Simulation summary

compound & space group & system & theory & result & measured \\
\hline
BaYAgSe3 & Cmcm & - & r2SCAN meta-GGA & volume 27.2 Å³ per atom & volume = 26.36 Å³/atom (diffraction) \\
Mg7CuO8 & P4/mmm & - & DFT (PBEsol) & transverse speed of sound in a polycrystal 5.291 km/s; elastic Debye temperature 827.9 K & - \\
Zn₃Sb₂ & P-3m1 & - & MACE-MPA-0 (machine-learned potential) & volume 22.9 Å³ per atom & - \\
V₄Mn₅ & I4/mmm & - & PET-OMat-S (machine-learned potential) & shear modulus (Hill average) 101.9 GPa; Young's modulus (Hill average) 261.1 GPa; elastic constant C11 352.4 GPa; elastic constant C12 125.7 GPa; elastic constant C13 119.3 GPa; elastic constant C33 361.0 GPa & - \\
CdZnTe2 & R3m & -1% biaxial strain in the (0001) plane & DFT (PBEsol) & strain normal to the (0001) plane 0.724 % & - \\
Hf₂NbSnS₈ & P2/m & +1% uniaxial strain along [001] & HSE06+D3(BJ) & volume 20.6 Å³ per atom & - \\
C₆H₇N₃O₃ & P2₁/c & +1.6% biaxial strain in the (001) plane, other dimensions held & RS-DDH & calculated smallest direct gap 5.893 eV & - \\
TaV₇ & I4/mmm & at 8 GPa & r2SCAN meta-GGA & volume 13.4 Å³ per atom & - \\
Ta₂GaSe₂ & R-3m & - & OFR2 & density of states within about 0.2 eV of the Fermi level 0.445 states/eV per atom & - \\
Nb₂CoNiSi₂ & R-3m & - & r²SCAN+rVV10 & volume 15.2 Å³ per atom & - \\
BaInVF₆ & P3m1 & spins parallel & EV93 & net moment 0.22 μB per atom & - \\
Co₄Ga₃Ge & R-3m & - & r2SCAN meta-GGA & density of states within about 0.2 eV of the Fermi level 0.369 states/eV per atom; spin polarisation near the Fermi level 29.37 %; shear modulus (Hill average) 80.90 GPa; Young's modulus (Hill average) 212.3 GPa; elastic constant C11 309.5 GPa; elastic constant C12 137.4 GPa & - \\
Ti₂Ta₅ & R-3m & - & MS0 & density of states within about 0.2 eV of the Fermi level 1.621 states/eV per atom & - \\
SnSi₄O₉ & C2 & at 3 GPa & r²SCAN+rVV10 & hole mass (harmonic mean over directions) 2.583 m_e & - \\
V2MoSn & Ama2 & -0.75% biaxial strain in the (010) plane & r2SCAN meta-GGA & calculated band gap 0.00 eV & - \\
RhIn₃ & P4₂/mnm & - & DFT (PBEsol) & energy of formation -0.33 eV per atom & - \\